Computed values

B2 TiNi (space group Pm-3m) by BEEF-vdW → cell length a 3.019 Å [experiment: a = 3.015 Å (B2, 298 K)]
LiInS2 (space group Pna2_1) by vdW-DF2 → computed bandgap 1.81 eV [experiment: band gap = 3.57 eV (298 K)]
ZnMn2O4 (space group I4_1/amd) by hybrid DFT (HSE06) → computed bandgap 3.09 eV [experiment: band gap = 1.7 eV (spinel, p-type)]
cotunnite-type CaH2 (space group Pnma) by hybrid DFT (HSE06) → volume 11.8 Å3/atom [experiment: volume = 12.25 Å³/atom (150 K, diffraction)]